Compound & Space group & Case & Method & Remark & Result & experimental value \\
\hline
MnAl & Pm-3m & - & RPBE & not the ground state & magnetic moment per atom 0.00 μB/atom & - \\
WVSiN & Pmm2 & - & revPBE & doubtful & cell volume per atom 12.5 Å³ per atom & - \\
Ca4PBiO & I4mm & - & MACE-MPA-0 (machine-learned potential) & - & lowest zone-center optical phonon frequency (negative if imaginary) 67.62 cm-1 & - \\
CuTlO2 & P6_3/mmc & pressure: 12 GPa & PBE+D4+U & doubtful: it includes the strain energy of another functional's geometry & H − H(P4/mmm) 44.90 meV/atom & - \\
CdI2-type HfSe2 & - & (0001) plane strained biaxially by +0.8% & optB88-vdW & - & lowest zone-center optical phonon frequency (negative if imaginary) 90.66 cm-1 & - \\
HfMo2N3 & C2/m & - & PET-MAD-S 1.6 (machine-learned potential) & - & lowest zone-center optical phonon frequency (negative if imaginary) 50.41 cm-1 & - \\
CdS & P6_3/mmc & (11-20) plane strained biaxially by +3% & HSE06@PBE & - & theoretical energy band gap 1.05 eV & unstrained CdS (phase not stated): band gap 2.4 eV (direct, bulk) \\
Al5C3N & P6_3/mmc & +2% strain applied along the [0001] axis & PET-MAD-S 1.6 (machine-learned potential) & - & cell volume per atom 11.3 Å³ per atom & unstrained Al5C3N (P63mc): volume 11.22 Å³/atom (diffraction) \\
FePtNi2 & Pmmm & -1.2% biaxial strain in the (001) plane & LDA & - & cell volume per atom 11.5 Å³ per atom & - \\
Ni2Fe2N & P4/mmm & - & HSE06 & - & theoretical energy band gap 0.00 eV & - \\
A15 Mo3Al & - & (001) plane strained biaxially by -2.4% & r2SCAN & - & DOS within ~0.2 eV of EF 0.390 states/eV per atom; strain energy Es 30.63 meV/atom; direction-averaged in-plane stress σip (positive for tension) -13.85 GPa & - \\
Pb2WTeO8 & I-4 & on the lattice of Ba2WTeO8 & LAK & - & hole effective mass (harmonic mean over directions) 1.832 m_0 & - \\